Simulation summary

- PdAg₅ (Cmmm, No. 65), (100) in-plane biaxial strain of +2.4%: EAM (force field) (remark: without LO-TO splitting) top optical phonon 175 cm⁻¹
- Ba₂HgO₂Cl₂ (C2/m, No. 12): r2SCAN meta-GGA (remark: without LO-TO splitting) top optical phonon 600 cm⁻¹
- C54 RuAl₂, (001) in-plane biaxial strain of -1%: PET-MAD-S 1.6 (machine-learned potential) (remark: without LO-TO splitting) top optical phonon 470 cm⁻¹
- γ-germanium nitride (Fd3̄m, No. 227): PET-OMAD-S (machine-learned potential) (remark: without LO-TO splitting) top optical phonon 819 cm⁻¹ [observed: highest zone-centre phonon = 856 cm⁻¹ (powder, Raman spectroscopy)]
- LaOs₂Al₂B (P4/mmm, No. 123): r2SCAN meta-GGA (remark: without LO-TO splitting) top optical phonon 615 cm⁻¹
- ZrPdAuSn (F4̄3m, No. 216): HSE06 hybrid DFT (remark: without LO-TO splitting) top optical phonon 148 cm⁻¹
- Nb8Ga (Fmmm): DFT (PBEsol) (remark: without LO-TO splitting) top optical phonon 213 cm⁻¹
- CaYIrRh₃ (R3m, No. 160), [0001]–[11̄00] shear strain: +3.6%: DFT (PBEsol) (remark: without LO-TO splitting) top optical phonon 266 cm⁻¹
- MoPt₂ (Immm, No. 71), -0.5% strain applied along the [100] axis: HSE06 hybrid DFT (remark: without LO-TO splitting) top optical phonon 188 cm⁻¹
- AgInTe₂O₈ (C2/m, No. 12), (001) in-plane biaxial strain of +1.5%: HSE06 hybrid DFT (remark: without LO-TO splitting) top optical phonon 871 cm⁻¹
- YCu₂Al₃ (P6/mmm, No. 191): r2SCAN meta-GGA (remark: without LO-TO splitting) top optical phonon 472 cm⁻¹
- K3Ag2AuCl6 (C2/m): DFT (PBEsol) (remark: without LO-TO splitting) top optical phonon 348 cm⁻¹
- SbSeO (I4/mmm, No. 139): MACE-MPA-0 (machine-learned potential) (remark: without LO-TO splitting) top optical phonon 340 cm⁻¹
- W₂GeC (P6₃/mmc, No. 194), lattice fixed to that of Nb₂GeC: HSE06 hybrid DFT (remark: without LO-TO splitting) top optical phonon 584 cm⁻¹
- Au₂AgPdIn₂ (C2, No. 5): r2SCAN meta-GGA (remark: doubtful: the cells may differ in a second way, such as a distortion that only some of them made, so their differences needn't come from the stated change; without LO-TO splitting) top optical phonon 155 cm⁻¹
- ordered WTiS₃.₅Se₀.₅ (P3m1, No. 156), +3% biaxial (0001) strain at constant perpendicular cell length: r2SCAN+D3(BJ) (remark: without LO-TO splitting) top optical phonon 415 cm⁻¹
- RaInO₆I (P312, No. 149): DFT-LDA (remark: without LO-TO splitting) top optical phonon 685 cm⁻¹
- Hf3Si4C7 (R3m): MACE-MPA-0 (machine-learned potential) (remark: without LO-TO splitting) top optical phonon 771 cm⁻¹
- TiRh₅ (Cmmm, No. 65), +2% strain applied along the [001] axis: HSE06 hybrid DFT (remark: without LO-TO splitting) top optical phonon 268 cm⁻¹
- Ba2AuAs (R-3m): r2SCAN meta-GGA (remark: without LO-TO splitting) top optical phonon 127 cm⁻¹
- rhombohedral tungsten disulfide: rVV10 (remark: without LO-TO splitting) top optical phonon 412 cm⁻¹ [observed: WS2 (P63/mmc): highest zone-centre phonon = 438.3 cm⁻¹ (powder, 300 K, infrared reflectance)]
- Pb₇Sn₃ (C2/m, No. 12), (001) in-plane biaxial strain of +1%: DFT (PBEsol) (remark: without LO-TO splitting) top optical phonon 83 cm⁻¹
- BaBO₃ (P1, No. 1), external pressure of 1.5 GPa: DFT (PBEsol) (remark: without LO-TO splitting) top optical phonon 1406 cm⁻¹
- RbAg₂YCl₆ (R3̄, No. 148): HSE06 hybrid DFT (remark: without LO-TO splitting) top optical phonon 253 cm⁻¹
- HfZr₂GeO₈ (P4̄2m, No. 111): DFT (PBEsol) (remark: without LO-TO splitting) top optical phonon 729 cm⁻¹
- Hf₂ZrGa₃ (Cmmm, No. 65), (001) in-plane biaxial strain of +0.75%: HSE06 hybrid DFT (remark: without LO-TO splitting) top optical phonon 218 cm⁻¹
- LiRuF₆ (P312, No. 149), (112̄0) in-plane biaxial strain of +2%: CHGNet 0.3.0 (machine-learned potential) (remark: without LO-TO splitting) top optical phonon 591 cm⁻¹
- ordered Hf₀.₅Zr₀.₅Li (P4mm, No. 99): DFT (PBEsol) (remark: without LO-TO splitting) top optical phonon 342 cm⁻¹
- CaAl2Te4 (P4/nbm): SevenNet-l3i5 (machine-learned potential) (remark: without LO-TO splitting) top optical phonon 355 cm⁻¹
- ordered ZnS₀.₅Se₀.₅ (P4̄m2, No. 115), external pressure of 1.5 GPa: r2SCAN meta-GGA (remark: without LO-TO splitting) top optical phonon 326 cm⁻¹
- YScIn₂N₄ (P4mm, No. 99): PET-OMAD-S (machine-learned potential) (remark: without LO-TO splitting) top optical phonon 614 cm⁻¹
- Hg2SnGeP4 (I-4): SevenNet-0 (machine-learned potential) (remark: without LO-TO splitting) top optical phonon 322 cm⁻¹